{"compound": "LaMoAl4", "space_group": "Pmma", "method": "PET-OMat-S (machine-learned potential)", "bulk modulus [GPa]": 70}
{"compound": "LuCoAl4", "space_group": "Cmcm", "system": "on the lattice of LaCoAl4", "method": "GGA-PBEsol", "computed band gap [eV]": 0.00}
{"compound": "anticotunnite dimagnesium silicide", "system": "uniaxial ε_[001] = +1.6%, ε_⊥ = 0", "method": "r²SCAN", "mean distance to the nearest neighbour [Å]": 2.711, "shortest distance from Si to its first shell of neighbours [Å]": 2.660, "longest distance from Si to its first shell of neighbours [Å]": 3.092}
{"compound": "InHg7", "space_group": "Fm-3m", "method": "HSE", "energy of formation [eV per atom]": 0.00}
{"compound": "PtAsS", "space_group": "P213", "system": "on the lattice of PtSbS", "method": "BEEF-vdW", "density of states within about 0.4 eV of the Fermi level [states/eV per atom]": 0.491}
{"compound": "CrGa", "space_group": "Pm-3m", "method": "DFT-LDA", "density of states within about 0.4 eV of the Fermi level [states/eV per atom]": 1.095, "largest spin moment on one atom [μB]": 2.404}
{"compound": "PtSn4", "space_group": "Ccce", "method": "MS-B86bl", "volume [Å³ per atom]": 23.7, "experimental value": "volume = 23.39 Å³/atom (diffraction)"}
{"compound": "WHfAg2O6", "space_group": "R3", "method": "r2SCAN+rVV10", "computed band gap [eV]": 2.37}
{"compound": "FeIrSr", "space_group": "Imma", "method": "SevenNet-0 (machine-learned potential)", "bulk modulus [GPa]": 74}
{"compound": "Pt2MnSc", "space_group": "P4/mmm", "method": "r²SCAN", "volume [Å³ per atom]": 15.9}
{"compound": "MoNb2O6", "space_group": "P3", "method": "r2SCAN-L", "density of states within about 0.4 eV of the Fermi level [states/eV per atom]": 0.559}
{"compound": "C4Br2F6Te", "space_group": "C2/c", "system": "at 4.5 GPa", "method": "rVV10", "hole mass (harmonic mean over directions) [m_e]": 1.608}